Calculated properties

formula	space group	case	theory	remark	result	observed
V3CrW2	Amm2	-	LAK	doubtful: it includes the strain energy of another functional's geometry	energy relative to the composition-weighted average of V2W and Cr2W in their I4/mmm forms -24.29 meV/atom	-
AgPt3	Pmmm	-	DFT-PBEsol	-	ρ(300 K) 13.4 μΩ·cm	-
Mg2AlNbO6	Fm-3m	-	DFT-r2SCAN	doubtful	directionally averaged hole effective mass (harmonic mean) 1.387 mₑ	-
As4Se3	R-3m	under 6 GPa pressure	rVV10	-	min. optical phonon freq. at Γ (imag. as negative) 48.70 cm⁻¹	-
TiZrSn2As2	P4mm	-	DFT-r2SCAN	-	formation energy from the elements -0.45 eV per atom	-
LaY4Cu	P4/mmm	using the LaY4Ag cell parameters	SG4	-	N(E) within ~0.2 eV of EF 1.571 states/eV per atom	-
Ga5N4As	I-4m2	-	DFT-r2SCAN	-	N(E) within ~0.2 eV of EF 0.070 states/eV per atom	-
GeSb2S4	R-3m	(0001) plane strained biaxially by -2%	SCAN	-	computed VBM–CBM gap 0.63 eV	-
MgLaY	I4mm	-	OFR2	-	N(E) within ~0.4 eV of EF 1.243 states/eV per atom	-
KYTe2	P-3m1	-	PET-OMat-S (machine-learned potential)	-	formation energy from the elements -1.40 eV per atom	-
LaAu3Cu2	P6/mmm	-	r²SCAN+rVV10	-	formation energy from the elements -0.38 eV per atom	-
KHBr2	R-3m	-1.2% [1-100] uniaxial strain	PET-OMat-S (machine-learned potential)	-	energy relative to the unstrained structure 0.103 meV/atom; longitudinal stress in uniaxial tension (+) or compression (−) -0.073 GPa	-
CaRu2P2	I4/mmm	-	DFT-PBEsol	-	unit-cell parameter a 4.030 Å; unit-cell parameter c 9.661 Å; crystal density 6.436 g cm⁻³; mean nearest-neighbour (NN) spacing 2.479 Å; average distance from Ca to its 16 nearest neighbors 3.133 Å	a = 4.046, c = 9.771 Å (X-ray diffraction)
Cs2Hg3Zr2S8	P-1	-	MACE-MPA-0 (machine-learned potential)	without LO-TO splitting	maximum zone-center phonon frequency (no LO-TO splitting) 359 cm⁻¹	-
ZrTiS4	Imma	-	vdW-DF2	-	energy relative to the composition-weighted average of TiS2 and ZrS2 in their Fd-3m forms 11.98 meV/atom	-
RbLiS	P-6m2	-	revPBE0	-	computed minimum direct band gap 4.383 eV	-
NbSe3S8	C2	-	r²SCAN+D3(BJ)	-	formation energy from the elements -0.11 eV per atom	-
ZrPd	P4/nmm	-	DFT-r2SCAN	without LO-TO splitting	maximum zone-center phonon frequency (no LO-TO splitting) 205 cm⁻¹	-
NaCuC2	P4/mmm	-	SevenNet-l3i5 (machine-learned potential)	without LO-TO splitting	maximum zone-center phonon frequency (no LO-TO splitting) 1942 cm⁻¹	-
YNiB2	Amm2	-	HISS	-	computed VBM–CBM gap 0.00 eV	-
Pb3SnS2Se2	Cmmm	-	DFT-PBEsol	without LO-TO splitting	maximum zone-center phonon frequency (no LO-TO splitting) 215 cm⁻¹	-
MgScAlO4	R3m	-	DFT-r2SCAN	-	average volume per atom 10.8 Å3/atom	-
SrCaHgF6	Imm2	-	HSE06+BSE	-	Eb (lowest direct exciton) 2.039 eV; refractive index at 589 nm including excitonic effects 1.616	-
Hf2WS3Te3	P3m1	-	DFT-HSE06	-	N(E) within ~0.2 eV of EF 0.174 states/eV per atom	-